We ran DFT-PBEsol on ordered Mg0.5Zn0.5S0.25Te0.25Se0.5 in Pmm2, orthorhombic and found that its calculated band gap is 1.25 eV.

We ran B1WC on ZnBeSe2 in P-4m2, tetragonal (-2% uniaxial deformation along [001]) and found that its calculated band gap is 3.40 eV.

We ran DFT-r2SCAN on PtTa5 in C2/m, monoclinic (biaxially strained by -0.75% in the (100) plane) and found that its calculated band gap is 0.00 eV.

When PdPtTa2 in Amm2, orthorhombic is calculated with DFT-HSE06, the calculated band gap is 0.00 eV.

We ran HSE06+D3 on CuC2N3 in Cmcm (+1% biaxial strain in the (001) plane) and found that its calculated band gap is 3.94 eV.

When Tl6WO12 in R-3 (on the lattice of La6WO12) is calculated with rev-vdW-DF2, the calculated band gap is 0.16 eV.

We ran PBEsol+SOC on Al4Pt in R-3m, rhombohedral (in the unit cell of NiAl4) and found that its calculated band gap is 0.00 eV.

When B5PAsSb3 in Imm2, orthorhombic (pressure: 1 GPa) is calculated with DFT-HSE06, the calculated band gap is 0.70 eV.

We ran r2SCAN+SOC on Ru3Nb2La in P4/mmm, tetragonal (ε_biax = +2.4% in the (100) plane, all other strains zero) and found that its calculated band gap is 0.00 eV.

We ran B1WC on InAl2P2Bi in Cm and found that its calculated band gap is 1.20 eV.

We ran TM on barium indate in P4/mmm, tetragonal (in the unit cell of Ba2Sc2O5) and found that its calculated band gap is 0.31 eV. When Ba2In2O5 (Ima2) is measured, the optical gap is 2.94 eV (at an unstated temperature, by diffuse reflectance spectroscopy, on a polycrystal).

When scheelite-type barium molybdate in I41/a, tetragonal (ε_biax = +1.5% in the (001) plane, all other strains zero) is calculated with TPSSh, the calculated band gap is 5.09 eV. In experiments on unstrained BaMoO4 (scheelite, I41/a), the optical gap is 4.5 eV (powder, ball-milled 5 h at 500 rpm, crystallite size 24 nm, UV-Vis absorption).

When Ni4CaO8 in R-3m, rhombohedral is calculated with DFT-HSE06, the calculated band gap is 1.47 eV.

When Na2N3I in P4/mbm is calculated with DFT-r2SCAN, the calculated band gap is 3.62 eV.

We ran DFT-r2SCAN on CsRbS in F-43m and found that its calculated band gap is 2.29 eV.

When VHfSe2Te2 in P2/m, monoclinic is calculated with PBEsol+DMFT, the calculated band gap is 0.00 eV.

We ran QSGW on orthorhombic tin monosulfide in Pnma, orthorhombic (biaxially strained by -3% in the (001) plane) and found that its calculated band gap is 1.28 eV. Measurements on unstrained SnS (Pnma) find a band gap of 1.07 eV.

When TiSnPtS6 in P3m1 is calculated with MS2, the calculated band gap is 0.51 eV.

When AgCu2Sr3As3 in R32, rhombohedral is calculated with DFT-HSE06, the calculated band gap is 0.00 eV.

When MoN2F4 in P-1, triclinic (+1.6% uniaxial deformation along [100]) is calculated with HISS, the calculated band gap is 3.38 eV.

We ran HSE12 on InCuPd2 in I4/mmm, tetragonal and found that its calculated band gap is 0.00 eV.

We ran DFT-PBEsol on ordered BeZn0.5Hg0.5S2 in P-42m, tetragonal (biaxially strained by -1% in the (001) plane) and found that its calculated band gap is 1.85 eV.

We ran DFT-r2SCAN on Pd2Ta in Cmcm, orthorhombic (ε_biax = +1.6% in the (001) plane, all other strains zero) and found that its calculated band gap is 0.00 eV.

When LuNi2B2C in I4/mmm is calculated with DFT-PBEsol, the calculated band gap is 0.00 eV. When LuNi2B2C (I4/mmm) is measured, the band gap is 0 eV (a metal, no gap).